DFT results

Crystal, Space group, System, Method, Remark, Result, measured
SrZnIn, "C2/m, #12", -, DFT-PBEsol, -, volume per atom 25.6 Å3/atom, -
InGa2BP4, "Cm, #8", -, hybrid DFT (HSE06), -, formation energy per atom -0.25 eV per atom, -
Hf3SnO8, "P-43m, #215", -, DFT-PBEsol, -, calculated lowest direct bandgap 3.969 eV, -
Mn2NiPt9, "P-3m1, #164", (0001) in-plane biaxial strain of +0.8%, v2-sregTM, -, total magnetic moment per atom 0.82 μB/atom, -
CdNbAu2, P4/mmm, -, BEEF-vdW, -, bulk modulus B 109 GPa, -
Zn3CdS4, "Amm2, #38", -, hybrid DFT (HSE06), -, density 4.054 g cm⁻³; average nearest-neighbor distance ⟨dNN⟩ 2.361 Å; cell parameter a 3.922 Å; lattice constant b 9.409 Å; c-axis lattice parameter 9.698 Å; average nearest-neighbor distance at the 4-coordinate S site 2.406 Å, -
CuAl4InO8, "R3m, #160", -, HSEsol, without LO-TO splitting, maximum zone-center phonon frequency (no LO-TO splitting) 771 1/cm, -
Na2SrSnTe4, "I-42m, #121", -, DFT (r2SCAN), -, min. optical phonon freq. at Γ (imag. as negative) 51.55 1/cm, -
Cs2ThCl4IBr, "Cm, #8", -, DFT (r2SCAN), -, volume per atom 38.3 Å3/atom, -
CdZn3S3Te, "P3m1, #156", "uniaxially strained by +1.5% along [1-100], zero transverse strain", hybrid DFT (HSE06), -, calculated lowest direct bandgap 1.096 eV; total energy per atom referenced to zero strain 1.547 meV atom⁻¹; uniaxial normal stress (compression negative) 1.391 GPa, -
Cd2HgZnTe2SeS, "Pmm2, #25", -, hybrid DFT (HSE06), -, average distance between Te and its 4 nearest neighbours 2.761 Å, -
thortveitite-type Y2Si2O7, -, -, optB88-vdW, -, calculated lowest direct bandgap 4.806 eV, -
W8Hg, "I4/mmm, #139", [001] axis strained uniaxially by +2.4%, DFT (r2SCAN), -, min. optical phonon freq. at Γ (imag. as negative) 58.32 1/cm, -
TaNbMo8, "Cmmm, #65", (001) in-plane biaxial strain of +1%, MACE-MPA-0 (machine-learned potential), without LO-TO splitting, maximum zone-center phonon frequency (no LO-TO splitting) 244 1/cm, -
HfTi2Zn3, P-3m1, -, hybrid DFT (HSE06), doubtful: it includes the strain energy of another functional's geometry, formation energy per atom -0.16 eV per atom, -
VIr2Rh, "P4/mmm, #123", -, BEEF-vdW, -, calculated band gap 0.00 eV, -
Ba4SiGeO8, Pmn21, at 8 GPa, r2SCAN+D3(BJ), -, volume per atom 14.9 Å3/atom, -
Fe6Ga2C, P4/mmm, -, DFT-PBEsol, -, calculated band gap 0.00 eV, -
MgCd2Se2Te, Imm2, on the lattice of MgZn2Se2Te, r2SCAN0, -, calculated lowest direct bandgap 3.325 eV, -
Sr2CaGaN3, "P4/mmm, #123", -, PET-OMat-S (machine-learned potential), -, volume per atom 18.7 Å3/atom, -
CsNaOsO4, "I-4, #82", -, DFT (r2SCAN), -, cell parameter a 6.378 Å; c-axis lattice parameter 8.043 Å; density 4.163 g cm⁻³; average nearest-neighbor distance ⟨dNN⟩ 2.055 Å; minimum distance from Na to its nearest neighbors 2.323 Å; distance from sodium to the furthest atom in its first coordination sphere 2.323 Å, -
HfTiN2, Pmmn, -, DFT (r2SCAN), -, formation energy per atom -1.90 eV per atom, -
Cu2Al2SSe3, "C2, #5", -, rVV10+U, -, hole effective mass (harmonic mean over directions) 0.385 m_0; G_VRH 28.68 GPa; VRH Young's modulus 74.91 GPa; Hill-averaged Poisson ratio 0.306; vL (polycrystal) 4.899 km s⁻¹, -
CuSO4, I-4, -, PBEsol+SOC, -, total magnetic moment per atom 0.17 μB/atom, -
Hf2TiZr6Ag3, Cmmm, "+3% biaxial strain in the (001) plane, other dimensions held", AM05, -, N(E) within ~0.4 eV of EF 0.975 states/eV per atom, -
HgPtCl6, "C2/m, #12", [001] axis strained uniaxially by +3%, rVV10, without LO-TO splitting, maximum zone-center phonon frequency (no LO-TO splitting) 307 1/cm, -
rock-salt TaC, "Fm-3m, #225", [111] axis strained uniaxially by +1.5%, PET-MAD-S 1.6 (machine-learned potential), -, volume per atom 11.1 Å3/atom, unstrained TaC (Fm-3m): volume = 11.04 Å³/atom (diffraction)
MnFeAuC, "P2/m, #10", -, hybrid DFT (HSE06), doubtful, formation energy per atom 0.27 eV per atom, -
YWN3, "Pm, #6", -, TASK, -, calculated band gap 1.46 eV, -
C54 TiGe2, "Fddd, #70", [001] axis strained uniaxially by -0.5%, DFT-PBEsol, -, volume per atom 15.5 Å3/atom, unstrained TiGe2 (Fddd): volume = 15.97 Å³/atom (diffraction)
Ta3NbMo3Pt, Pmmm, -, r2SCAN+D3(BJ)-ATM, -, formation energy per atom -0.30 eV per atom, -
Sr4BiTe2Br, "I4/mmm, #139", -, GAM, -, effective mass of electrons 0.16 m_0, -